Computed values

- AlGeSe3 (space group R-3): HSE06+D3 average volume per atom 22 Å³ per atom
- Cu3In2AlTe6 (space group I-42d), interstitial H: the study of a defect (r2SCAN+rVV10, against HSE06's band edges) defect formation enthalpy at mid-gap EF under the growth conditions most favourable to the defect 1.69 eV
- Cs10Si4Te3 (space group R3m): r2SCAN+rVV10 compression modulus 11 GPa
- rhombohedral KYO2 (space group R-3m, rhombohedral): r2SCAN+rVV10 mass density 4.20 g/cm^3, signed distance to the hull of all other phases (positive above) -154 meV per atom, energy of cohesion 5.81 eV/atom
- LiMg3Ga3Te8 (space group Pc): HSE calculated VBM–CBM gap 2.4 eV
- trigonal BiGeTe3 (space group P-31m, trigonal): r2SCAN+rVV10 shear modulus G 13 GPa, elastic modulus 33 GPa
- monoclinic In3Ga3As2Se6 (space group Pm, monoclinic): r2SCAN+rVV10 shear modulus G 20 GPa, elastic modulus 52 GPa
- Tl(OH)F2·H2O (space group Cm), (20-1) surface: r2SCAN+rVV10 surface energy per unit area 0.5 J m⁻²
- monoclinic SrPb2Cd2S3F4(11-1) surface (space group C2, monoclinic): r²SCAN surface energy per unit area 0.5 J m⁻²
- ZnAlCrS4 (space group P3m1), (11-20) surface: the study of adsorption in HSE06+D4 (starting from r2SCAN's structures) adsorption energy E_ads of CO calculated using HSE06 with the D4 dispersion correction -1.19 eV
- monoclinic Mg6RhSn10SbO30 (space group Cm, monoclinic): HSE calculated E_gap with SO coupling 2.38 eV, mass density 5.51 g/cm^3, signed distance to the hull of all other phases (positive above) 63 meV per atom
- orthorhombic Ni3Si2 (space group Pnma, orthorhombic): r²SCAN mass density 6.69 g/cm^3, signed distance to the hull of all other phases (positive above) 41 meV per atom, energy of cohesion 5.13 eV/atom, D(EF) 0.51 per eV per atom [expt.: Ni3Si2 (Cmc21): density = 6.72 g/cm³ (X-ray)]
- rhombohedral chromium silicon telluride (space group R-3, rhombohedral): r2SCAN+rVV10 magnetization M 0.6 Bohr magnetons per atom [expt.: saturation moment per atom = 0.56 μB (single crystal, 2 K, vibrating sample magnetometry)]
- rhombohedral CsSc3Th2Se6(0001) surface (space group R-3m, rhombohedral): r²SCAN surface energy per unit area 0.3 J m⁻²
- rhombohedral KBa6SrBi3Te3 (space group R3, rhombohedral), V(Te)^{×} center: r2SCAN+rVV10 change in net magnetic moment per vacancy 0.00 μB
- Heusler Co2NbAl, pair: Al Nb: PET-OMATPES scaled to r2SCAN, in a cluster expansion on structures that the potential relaxed and DFT didn't (remark: or higher) order–disorder transition temperature from an MLIP-based cluster expansion scaled to DFT 4000 K, onset temperature of the fully disordered phase (DFT-scaled ML-potential cluster expansion) 4000 K
- tetragonal HgBe3Te4 (space group I-42m, tetragonal): r2SCAN+rVV10 mass density 6.12 g/cm^3, signed distance to the hull of all other phases (positive above) 31 meV per atom, energy of cohesion 3.16 eV/atom
- trigonal Y6AuTe5(01-14) surface (space group P-3m1, trigonal): r²SCAN (remark: on (01−14), next to Y) dissociative adsorption barrier of gas-phase H2 (r2SCAN) 0.14 eV, kinetic barrier to dissociation of surface-bound H2 with the r2SCAN meta-GGA 0.30 eV, H2 dissociation TS energy (r2SCAN) 0.14 eV
- monoclinic InGaTiO5 (space group P21/c, monoclinic): r2SCAN+rVV10 E_f -2.5 eV/atom
- tetragonal Ta2CN(105) surface (space group I41/amd, tetragonal): r²SCAN surface energy per unit area 1.9 J m⁻²
- CoScO3 (space group Pnma): r²SCAN magnetization M 0.0 Bohr magnetons per atom
- rhombohedral Na3SrNb4O12(10-14) surface (space group R-3c, rhombohedral): r²SCAN ΔE_ads of undissociated H2 at the r²SCAN level -0.13 eV
- rhombohedral TiVO3 (space group R-3, rhombohedral): r2SCAN+U E_f -2.9 eV/atom
- trigonal SrBi2O6 (space group P-31m, trigonal): r2SCAN+rVV10 average volume per atom 16 Å³ per atom [expt.: volume = 15.77 Å³/atom (diffraction)]